Simulation summary

[GFN1-xTB (tight binding)] TiSi3C4 [Amm2], +1.5% uniaxial strain parallel to [010]: energy relative to the unstrained structure = 1.964 meV/atom, longitudinal stress in uniaxial tension (+) or compression (−) = 3.701 GPa
[DFT (r2SCAN)] Ba2CaSnTe4 [P2/m]: frequency of the lowest Γ-point optical mode (negative values denote imaginary frequencies) = 33.61 cm-1, average electronic part of the relative permittivity = 7.552, n_avg (long-wavelength limit, mean over directions) = 2.748
[DFT (LDA)] Ag3BiSe4 [I-42m]: atomic volume = 26.4 Å³/atom
[PET-MAD-S 1.6+D3(BJ) (machine-learned potential)] AgCNS [C2/c], at a pressure of 8 GPa: atomic volume = 14.3 Å³/atom [lab value: AgCNS (C2/c) at ambient pressure: volume 17.71 Å³/atom (diffraction)]
[DFT-PBEsol] Sc2TiGaO [P4/mmm]: polycrystalline shear wave velocity = 3.730 km/s, Debye temperature ΘD from the average sound velocity = 500.4 K
[hybrid DFT (HSE06)] La2Fe2Al2C [C2/m], biaxial ε∥ = +0.8%, (001) plane: atomic volume = 19.3 Å³/atom
[PBEsol0] CdMg3O4 [R-3m]: theoretical minimum direct band gap = 4.664 eV
[DFT-PBEsol] HgHf2Ti [P4/mmm]: frequency of the lowest Γ-point optical mode (negative values denote imaginary frequencies) = 75.19 cm-1
[DFT (LDA)] cubic BaSnO3 [Pm-3m]: theoretical bandgap energy = 1.13 eV [lab value: band gap 3.0 eV (cubic perovskite, indirect, approximate)]
[DFT-PBEsol] LaZnGe [P-6m2]: DOS within ~0.4 eV of EF = 0.649 states/eV per atom, highest zone-center phonon frequency of the computed cell = 242.8 cm-1
[PBEsol+SOC] Pt7Ni2 [P-31m], at a pressure of 7.5 GPa: total magnetic moment per atom = 0.29 Bohr magnetons per atom
[HISS+SOC] BaW2Se6 [C2/m]: theoretical minimum direct band gap = 1.249 eV, Voigt–Reuss–Hill shear modulus = 14.96 GPa, Young's modulus (Voigt–Reuss–Hill average) = 40.34 GPa, Poisson's ratio (Voigt–Reuss–Hill average) = 0.348, polycrystalline longitudinal sound velocity = 3.177 km/s, polycrystalline shear wave velocity = 1.532 km/s
[r2SCAN+D3(BJ)] AgCuCdSiSe4 [I-4]: directionally averaged hole effective mass (harmonic mean) = 0.304 m0
[DFT-PBEsol] Li3CeBi2 [P-3m1]: frequency of the lowest Γ-point optical mode (negative values denote imaginary frequencies) = 65.54 cm-1
[DFT (r2SCAN)] W3Mo [Fm-3m]: ρ(300 K) = 5.9 μΩ·cm
[DFT (r2SCAN)] V4Mo [R-3m], at a pressure of 4 GPa: frequency of the lowest Γ-point optical mode (negative values denote imaginary frequencies) = 215.4 cm-1
[MACE-MPA-0 (machine-learned potential)] CdZn4O5 [I4/mmm] (remark: without LO-TO splitting): highest-frequency Γ mode without LO–TO splitting = 493 cm-1
[DFT-PBEsol] SrCaAu2 [Amm2]: atomic volume = 26.5 Å³/atom
[rVV10] SnPbF2Br2 [Pm]: highest zone-center phonon frequency of the computed cell = 326.6 cm-1, mixing energy relative to SnFBr and PbFBr in the P21/m structure = -2.518 meV/atom
[hybrid DFT (HSE06)] Y2GaSi2 [Immm]: theoretical bandgap energy = 0.00 eV
[r2SCAN+SOC] CaYSn2 [P4/mmm]: atomic volume = 27.2 Å³/atom
[PET-OMat-S (machine-learned potential)] MgScPt [Cmcm], biaxial ε∥ = -3%, (001) plane (remark: without LO-TO splitting): highest-frequency Γ mode without LO–TO splitting = 354 cm-1
[DFT (r2SCAN)] CuNi2Al3 [P4/mmm]: D_calc = 5.999 g cm⁻³, mean distance to the closest neighbouring atom = 2.486 Å, length of lattice vector a = 2.888 Å, c = 8.688 Å, average of the 8 shortest interatomic distances from the Cu site = 2.554 Å
[r2SCAN+rVV10] ZrSe2 [R-3m]: theoretical minimum direct band gap = 1.378 eV [lab value: ZrSe2 (P-3m1): smallest direct gap 1.61 eV]
[SevenNet-0 (machine-learned potential)] CaLaPtCu [Amm2]: formation energy per atom = -0.68 eV per atom
[HISS+SOC] MgZrPbO5 [P-1]: theoretical bandgap energy = 3.90 eV
[TM] Zr5TaIr2 [P-4m2]: DOS within ~0.2 eV of EF = 1.108 states/eV per atom
[DFT-PBEsol] Au5AgZn [P4/mmm] (remark: without LO-TO splitting): highest-frequency Γ mode without LO–TO splitting = 215 cm-1
[DFT (r2SCAN)] Co2B [I4/mcm], biaxial ε∥ = +1.6%, (001) plane (remark: without LO-TO splitting): highest-frequency Γ mode without LO–TO splitting = 504 cm-1
[DFT (LDA)] SrAg2GaZn [Imm2] (remark: doubtful: it relaxed to a cell whose proportions differ from the given one's by over 8%): atomic volume = 20.3 Å³/atom
[hybrid DFT (HSE06)] MgTiIr2 [Fm-3m]: theoretical bandgap energy = 0.54 eV
[hybrid DFT (HSE06)] Co3GeAl2 [P4/mmm]: formation energy per atom = -0.33 eV per atom